First-principles data

* Ni3 Sr1 (#166): DFT (PBEsol) mean atomic volume 17.6 Å^3/atom
* La1 N4 P1 Th1 (#11): r2SCAN+rVV10 net magnetization 0.00 μB/atom
* CsThI2Cl3 (Imma): hybrid DFT (HSE06) calculated band-gap energy 4.15 eV
* BaYCuSe3 (Cmcm): r2SCAN+rVV10 energy cost of selenium loss to the elemental solid 1.24 eV per Se atom, first-stage gravimetric selenium release capacity 7.5 %
* F3 Li1 Pb1 (#99): r2SCAN+rVV10 mean atomic volume 11.8 Å^3/atom
* chalcopyrite MnSiP2: DFT (r2SCAN) maximum magnetic moment on an individual atom 3.94 Bohr magnetons, saturation magnetization 0.00 T, FM stabilisation energy against the most favourable competing order -199 meV per magnetic atom
* Cs2At5Cl (P21/m): r2SCAN+rVV10 net magnetization 0.00 μB/atom
* Au1 Gd1 Sn1 (#186): DFT (r2SCAN) mean atomic volume 23.9 Å^3/atom
* Li17 Sr2 (#12): DFT (r2SCAN) heat of formation 0.01 eV per atom
* MnTiO4 (Cmmm): r2SCAN+U mean atomic volume 9.9 Å^3/atom
* La1 P2 Rh2 (#139): DFT (r2SCAN) heat of formation -1.18 eV per atom
* As1 Cl5 Mn4 (#12): r2SCAN+U+rVV10 maximum magnetic moment on an individual atom 4.49 Bohr magnetons, saturation magnetization 0.00 T, FM stabilisation energy against the most favourable competing order -66 meV per magnetic atom
* Ca1 N2 Zr1 (#166): DFT (r2SCAN) shear elastic modulus 133 GPa, Young's modulus 319 GPa
* CsTl2LaF6 (P-3m1): DFT (r2SCAN) ε_elec from r2SCAN 2.74
* corundum-type Rh2O3, spin-restricted: DFT (r2SCAN) mean atomic volume 10.6 Å^3/atom
* LuPa2Sc2Pt5 (P21/m): DFT (r2SCAN) heat of formation -1.23 eV per atom
* Ag1 Hf2 Ir1 Te4 (#227): DFT (r2SCAN) crystal density 8.11 g cm⁻³, signed distance to the hull of all other phases (positive above) 287 meV atom⁻¹, atomization energy per atom 4.48 eV per atom, total DOS at the Fermi energy 0.25 per eV per atom
* Ca1 Cl3 K1 (#221): r2SCAN+rVV10 heat of formation -2.57 eV per atom [expt.: Ca1 Cl3 K1 (orthorhombic, Pnma): formation enthalpy -1244.3 kJ/mol (298 K)]
* Cl2 Hg3 Se2 (#199): DFT (r2SCAN) mean atomic volume 27.7 Å^3/atom [expt.: volume 26.56 Å³/atom (diffraction)]
* Br5 Li4 Rb1 (#82): DFT (r2SCAN) heat of formation -1.75 eV per atom
* Al1 Bi1 Br6 (#12): r2SCAN+D4 net magnetization 0.00 μB/atom
* LuThTaO6 (Cm): r2SCANh mean atomic volume 12.9 Å^3/atom
* Al2 Mo3 O12 (#167): r2SCAN+U heat of formation -2.36 eV per atom
* Ag6Al2Ge2O9 (P1): an optimally tuned hybrid (PBE-based) tuned amount of Fock exchange in the short range 27.8 %, spread of the WF selected for tuning 3.90 Å²
* L12 VPt3: DFT (r2SCAN) crystal density 17.83 g cm⁻³, signed distance to the hull of all other phases (positive above) -29 meV atom⁻¹, atomization energy per atom 5.95 eV per atom, total DOS at the Fermi energy 0.95 per eV per atom
* Si6 Ti2 Zr1 (#63), compare: mixture: DFT (PBEsol) GGA-PBEsol atomic volume 14.73 Å^3/atom, formation energy calculated with the PBEsol functional -0.685 eV per atom
* Al1 B2 Be1 (#156): DFT (r2SCAN) heat of formation 0.05 eV per atom
* As1 Ca3 N1 (#62): r2SCANh heat of formation -1.30 eV per atom
* Hf3Zr2BSb3 (P63/mcm): r2SCAN+rVV10 heat of formation -0.80 eV per atom
* Pd1 Se3 Sr1 Zr1 (#63): hybrid DFT (HSE06) calculated lowest direct bandgap 0.25 eV
* Cl3 V1 (#2): r2SCAN+U crystal density 2.65 g cm⁻³, signed distance to the hull of all other phases (positive above) -66 meV atom⁻¹ [expt.: Cl3 V1 (R-3): density 2.87 g/cm³ (X-ray density)]
* Na2Mn3F8 (R-3m): DFT (PBE) net magnetization 0.00 μB/atom